{"compound": "monoclinic Mg4Y6AlZn", "space_group": "P2/m, #10", "system": "superlattice with a 1 + 1 repeat", "method": "WC", "density of states within about 0.4 eV of the Fermi energy [states/eV per atom]": 0.947}
{"compound": "hexagonal CoPtNi", "space_group": "P-6m2, #187", "method": "PBEsol+SOC", "density of states within about 0.4 eV of the Fermi energy [states/eV per atom]": 1.299, "largest local magnetic moment (spin contribution) [μ_B]": 1.861, "maximum magnitude of the site-projected orbital moment [μ_B]": 0.154}
{"compound": "tetragonal AuCu2S2", "space_group": "I4/mmm, #139", "method": "PET-OMat-S (machine-learned potential)", "mean atomic volume [A^3/atom]": 17.6}
{"compound": "Ni2CuAuSn8", "space_group": "P4/mmm", "system": "2 + 2 superlattice", "method": "r²SCAN", "remark": "doubtful: the k-mesh, or the interpolation on it, may be too coarse", "density of states within about 0.4 eV of the Fermi energy [states/eV per atom]": 0.424}
{"compound": "tetragonal ErPS4", "space_group": "I41/amd, #141", "method": "r²SCAN", "mean atomic volume [A^3/atom]": 23.3, "experimental value": "ErPS4 (I41/acd): volume = 22.22 Å³/atom (diffraction)"}
{"compound": "germanium monophosphide (GeP)", "system": "isolated sheet, parallel-stacked bilayer, P on top of Ge", "method": "rVV10", "interlayer binding energy E_b of the two sheets [J/m^2]": 0.377}
{"compound": "tetragonal SrCaPt4Sb4", "space_group": "P4mm, #99", "system": "superlattice with a 1 + 1 repeat", "method": "PET-MAD-S 1.6 (machine-learned potential)", "mean atomic volume [A^3/atom]": 23.0}
{"compound": "Al2AsP", "space_group": "P-6m2", "system": "1 + 1 superlattice", "method": "LDA", "mean atomic volume [A^3/atom]": 16.7}